First-principles data

Crystal & Space group & lab value & Theory & Remark & Volume [Å³/atom] \\
\hline
nickel diselenide & P$\bar{3}$m1 & NiSe2 (Pa-3): volume 17.67 Å³/atom (diffraction) & DFT-LDA & - & 16.8 \\
TiRu$_2$RhAl$_2$ & P4mm & - & r2SCAN meta-GGA & - & 13.7 \\
double perovskite Ca$_2$AlNbO$_6$ & - & - & r2SCAN meta-GGA & - & 11.1 \\
NbV$_3$Au$_2$ & Amm2 & - & GGA-PBEsol & - & 15.0 \\
HfZrTi$_2$Al$_3$ & Amm2 & - & MACE-MPA-0 (machine-learned potential) & - & 18.0 \\
Sr$_2$HfTe$_4$ & Pbam & - & HSE06 hybrid DFT & - & 35.0 \\
Zr$_2$W$_2$C$_3$ & R$\bar{3}$m & - & PET-OMat-S (machine-learned potential) & - & 12.8 \\
MgCd$_2$Se$_2$Te & Cmc2$_1$ & - & GGA-PBEsol & - & 29.4 \\
YRuO$_4$ & P2$_1$/c & - & GGA-PBEsol & - & 11.7 \\
TaRh$_2$Zn & I4/mmm & - & PET-MAD-S 1.6 (machine-learned potential) & - & 14.7 \\
Cd2SePo & I-42d & - & GGA-PBEsol & - & 32.4 \\
Sc$_4$SbS$_2$ & Cmcm & - & PET-MAD-S 1.6 (machine-learned potential) & - & 20.4 \\
Be$_2$GeSiP$_4$ & I$\bar{4}$ & - & MACE-MPA-0+D3(BJ) (machine-learned potential) & - & 16.6 \\
niobium metal & Fd$\bar{3}$m & Nb (Im-3m): volume 18.56 Å³/atom (diffraction) & HISS & - & 18.5 \\
RuPt$_4$Pd & P4/mmm & - & GGA-PBEsol & - & 14.6 \\
BaYbLuNiO$_5$ & Imm2 & - & HSE06 hybrid DFT & doubtful: the pseudopotential, basis or grid may have caused an error & 13.2 \\
TiIrO$_4$ & I4$_1$md & - & HSE06 hybrid DFT & - & 10.5 \\
BaAg$_2$Ge$_2$ & I4/mmm & volume 22.42 Å³/atom (diffraction) & PET-OMat-S (machine-learned potential) & - & 23.7 \\
Cs$_2$SiF$_2$Br$_2$Cl$_2$ & Fmmm & - & HSE06 hybrid DFT & - & 31.5 \\
TiAgCuAl & P4mm & - & EAM (force field) & - & 16.1 \\
Sn$_3$GeCSi$_7$ & Cm & - & GGA-PBEsol & - & 20.9 \\
Cd$_5$S$_3$Te$_2$ & Imm2 & - & GGA-PBEsol & - & 28.1 \\
Bi$_2$Sb$_2$AsP$_3$ & Cm & - & MACE-MPA-0 (machine-learned potential) & - & 26.3 \\
wolframite-type magnesium molybdate & - & MgMoO4 (C2/m): volume 13.23 Å³/atom (293 K, diffraction) & PET-OMAD-S (machine-learned potential) & - & 10.9 \\